How well do first-principles methods describe K2TiSi3O9 (R3)?

Volume: lab: 14.32 Å³/atom (diffraction) | calculated: r2SCAN+rVV10 14.08 Å³/atom; DFT (r2SCAN) 14.36 Å³/atom